DFT results

[MACE-MPA-0 (machine-learned potential)] Sn5S2Se2Te [R3m]: E_form = -0.39 eV atom⁻¹
[HSE06+D3(BJ)] C10H12O8 [P-1] (remark: doubtful: the cell isn't fully relaxed): conduction-band effective mass = 6.06 m0
[HSE06+D3] XeF4 [I4/m], at 2 GPa: computed minimum vertical band gap = 5.204 eV
[PBEsol] Zr2RuSi3 [P63/mmc]: E_form = -0.85 eV atom⁻¹
[PBEsol] Au5CoCu4Bi2 [Cm] (remark: not the ground state): electronic DOS in a window of about ±0.4 eV centered on the Fermi energy = 0.580 states/eV per atom, degree of spin polarisation around EF = -43.69 %, maximum local spin moment = 1.540 μ_B
[PBEsol] silver zinc phosphate (AgZnPO4) [I-4]: E_form = -1.63 eV atom⁻¹
[PET-OMAD-S (machine-learned potential)] TaMoRuIr5 [Pmm2]: E_form = -0.44 eV atom⁻¹
[PBEsol] Y2CoAgO6 [R-3]: magnetization M = 0.20 Bohr magnetons per atom
[MACE-MPA-0 (machine-learned potential)] HgSnN2 [I-42d]: lowest zone-centre optic mode frequency (negative when imaginary) = 50.83 cm⁻¹
[PET-OMAD-S (machine-learned potential)] Cd2SeTe [P3m1]: mean atomic volume = 31.1 Å³/atom
[PBEsol] V3Cr2C2N3 [R3m]: electronic DOS in a window of about ±0.2 eV centered on the Fermi energy = 0.803 states/eV per atom, degree of spin polarisation around EF = 22.40 %, maximum local spin moment = 2.075 μ_B
[PBEsol] HfZrCoSi2 [I-4m2]: electronic DOS in a window of about ±0.2 eV centered on the Fermi energy = 0.820 states/eV per atom, degree of spin polarisation around EF = 30.97 %, maximum local spin moment = 0.756 μ_B, MAE density (easy axis if positive) = 0.603 MJ/m³, atomic orbital magnetic moment (most magnetic element) = 0.035 μ_B, Hill shear modulus = 38.40 GPa
[PET-OMAD-S (machine-learned potential)] Ti3Mo5 [Imm2]: mean atomic volume = 15.3 Å³/atom
[r2SCAN+D3(BJ)] Sn2As2Se5 [P-3m1] (remark: doubtful: the gap is so narrow that the bands may be inverted): conduction-band effective mass = 0.23 m0
[PBEsol] Mo2Cr3C2 [C2/m]: E_form = -0.15 eV atom⁻¹
[mTASK] molybdenum diselenide (MoSe2) [P-6m2]: onset energy of strong light absorption (abs. coeff. 10/μm) = 1.890 eV, R(589 nm) = 35.12 %, refractive index at 589 nm = 3.802, Im(ñ) at 589 nm = 0.618, refractive index at 193 nm = 1.754, Im(ñ) at 193 nm = 2.222 [experimental value: MoSe2 (2H, P63/mmc): refractive index 4.83 (at 750 nm, Kramers-Kronig reflectivity)]
[PBEsol] Sr6N2BiP [Fm-3m]: lowest zone-centre optic mode frequency (negative when imaginary) = -44.45 cm⁻¹
[PBEsol] HfRu2Cu [P4/mmm], at 12 GPa: mean atomic volume = 13.6 Å³/atom
[r²SCAN] Ti2Ag3Al3 [Pmmm]: ρ = 6.351 g cm⁻³, average nearest-neighbor distance = 2.782 Å, cell parameter a = 4.093 Å, unit-cell edge length b = 4.176 Å, unit cell dimension c = 7.653 Å, ⟨d⟩ from the Ag site to its 12 NNs = 2.861 Å
[PBEsol] GeSiCSn [I212121]: mean atomic volume = 17.8 Å³/atom
[vdW-DF-cx] CF4 [C2/c]: mean atomic volume = 12.7 Å³/atom [experimental value: volume 13.28 Å³/atom (diffraction)]
[r²SCAN] cobalt(III) selenide (Co2Se3) [P21/m], -0.5% [001] uniaxial strain: electronic DOS in a window of about ±0.2 eV centered on the Fermi energy = 0.371 states/eV per atom
[HSE06@PBE] Mg4S2SeTe [P3m1]: computed E_gap = 2.24 eV
[SCAN+rVV10] Ir2Ni4Al2C [P4/mmm], using the Ir2Ni4In2C cell parameters: electronic DOS in a window of about ±0.2 eV centered on the Fermi energy = 0.358 states/eV per atom
[PET-OMAD-S (machine-learned potential)] V2Ta3Nb2C7 [R3m]: lowest zone-centre optic mode frequency (negative when imaginary) = 64.36 cm⁻¹
[PBEsol] defect chalcopyrite mercury gallium selenide, +2% [001] uniaxial strain: conduction-band effective mass = 0.10 m0
[r²SCAN] chalcopyrite CuAlSe2 [I-42d], -1% uniaxial strain along [001]: mean atomic volume = 21.5 Å³/atom [experimental value: unstrained CuAlSe2 (I-42d): volume 21.54 Å³/atom (diffraction)]
[SevenNet-0 (machine-learned potential)] MoAu3 [Pmmn] (remark: doubtful: it relaxed to a cell whose proportions differ from the given one's by over 8%; without LO-TO splitting): highest Γ-point phonon frequency = 177 cm⁻¹
[r²SCAN] nickel titanate (NiTiO3) [R32] (remark: not the ground state): maximum local spin moment = 1.630 μ_B [experimental value: NiTiO3 (ilmenite, R-3): ordered moment 2.25 μB (for Ni)]
[PET-OMat-S+D3(BJ) (machine-learned potential)] Ba4Au2BiP [Pmmm]: Hill shear modulus = 17.79 GPa, Young's modulus (Voigt–Reuss–Hill average) = 45.66 GPa, Poisson's ratio (Hill) = 0.284, aggregate compressional wave velocity VP = 2.794 km s⁻¹, isotropic aggregate VS = 1.536 km s⁻¹, ΘD (elastic) = 159.6 K
[PBEsol] NiPbH6 [R-3m], under biaxial strain of -2.4% in the (10-10) plane: mean atomic volume = 8.4 Å³/atom
[PBEsol+SOC] Ir2NiSn [P4/mmm], using the Co2NiSn cell parameters: electronic DOS in a window of about ±0.2 eV centered on the Fermi energy = 0.709 states/eV per atom, maximum local spin moment = 0.000 μ_B